First-principles data

Q: What does HSE12s give for Ti4AlSnC2 in P-6m2?
A: The computed band gap is 0.00 eV.

Task: estimate the HSE12 result for the (100) face of V3Mo3Al in P-1, #2 (10.2 Å thick film).
Answer: computed band gap 0.00 eV

Task: estimate the GGA-PBEsol result for a (110) film of YAlSi (thickness ≈ 7 Å, indices referred to the ordered cell, Cd substituted for the outermost Al).
Answer: computed band gap 0.00 eV

Q: What does HSE give for the (11-20) surface of LiLuSTe in P3m1 (12.2 Å film)?
A: The computed band gap is 2.78 eV.

Q: What does HSEsol give for the (010) face of Ca2SnSe4 in Pbam, #55 (11.7 Å thick film)?
A: The computed band gap is 1.31 eV.

Q: What does HISS give for the (110) surface of ScRhCuAl in F-43m (6.5 Å film)?
A: The computed band gap is 0.00 eV.

Task: estimate the r²SCAN result for BaAl3GaO7 in P63.
Answer: computed band gap 5.02 eV

Task: estimate the vdW-DF3-opt2 result for NbCu2 in I4/mmm, #139.
Answer: computed band gap 0.00 eV

Task: estimate the mBJ result for Ca6MoWO12 in R-3.
Answer: computed band gap 3.57 eV

Task: estimate the HSE result for the (010) face of Sc5ZrRh6 in Cmmm, #65 (6.7 Å thick film).
Answer: computed band gap 0.00 eV

Q: What does HSE give for a (010) film of Ni5Si (about 11 Å thick, with Cu for the outermost Ni)?
A: The computed band gap is 0.00 eV.

Task: estimate the r²SCAN result for RhNi2Al4 in C2/m, #12.
Answer: computed band gap 0.00 eV

Q: What does GGA-PBEsol give for Sc5MoN6 in C2/m, #12?
A: The computed band gap is 0.00 eV.

Task: estimate the GGA-PBEsol result for CsPbInBr5Cl in P1.
Answer: computed band gap 2.60 eV

Q: What does HSEsol give for the (001) face of CuGaOS in P2_1/c, #14 (8.8 Å thick film)?
A: The computed band gap is 2.48 eV.

Task: estimate the HSE result for Bi2SSe2 in Pnma, #62.
Answer: computed band gap 1.65 eV

Q: What does HSE give for a sheet of Pb2CdO2Cl2 in C2/m, #12 (1 monolayer)?
A: The computed band gap is 4.23 eV.

Q: What does HSE give for the (100) face of MoNi4 in I4/m, #87 (11.3 Å thick film)?
A: The computed band gap is 0.00 eV.
In experiments on bulk MoNi4 (I4/m), the band gap is 0 eV (metallic, no gap).

Q: What does HSE give for a (100) film of Rh5Ge3 (approximately 14 Å thick, with Au on the outermost Rh sites)?
A: The computed band gap is 0.00 eV.

Task: estimate the DFT-LDA result for MnIr3Al2 in P-3m1, #164.
Answer: computed band gap 0.00 eV

Task: estimate the sX-LDA result for a (001) film of InSn2 (approximately 7 Å thick, with Sb on the outermost Sn sites).
Answer: computed band gap 0.00 eV

Q: What does LMBJ give for MgAg2SnTe4 in I-42m?
A: The computed band gap is 0.66 eV.

Task: estimate the HSE06+D3 result for a sheet of AgAuCl4 in C2/c (1 layer).
Answer: computed band gap 2.41 eV

Q: What does HSE give for the (010) face of SrLaIr2Ge4 in Amm2, #38 (4.4 Å thick film)?
A: The computed band gap is 0.00 eV.

Q: What does r²SCAN give for a (010) film of Cr2O3 (about 8 Å thick, with V for the outermost Cr)?
A: The computed band gap is 0.00 eV.

Task: estimate the r²SCAN result for Pd6Au4MgAl in Amm2, #38.
Answer: computed band gap 0.00 eV

Q: What does DFT-LDA give for the (11-20) face of Cs2LiIrBr6 in P-3m1, #164 (11.2 Å thick film)?
A: The computed band gap is 1.33 eV.

Q: What does r²SCAN give for Ta2Co3Cu3 in Cm, #8?
A: The computed band gap is 0.00 eV.

Q: What does HSE12s give for Ca3Mg2In2 in Immm, #71?
A: The computed band gap is 0.00 eV.

Task: estimate the MS1 result for the (010) face of NaAlSe2 in C2/c, #15 (8.8 Å thick film).
Answer: computed band gap 3.56 eV

Task: estimate the r²SCAN result for Ba6Se3S2 in C2, #5.
Answer: computed band gap 0.00 eV

Q: What does GGA-PBEsol give for the (100) face of Mg8In3 in C2/m, #12 (14.4 Å thick film)?
A: The computed band gap is 0.00 eV.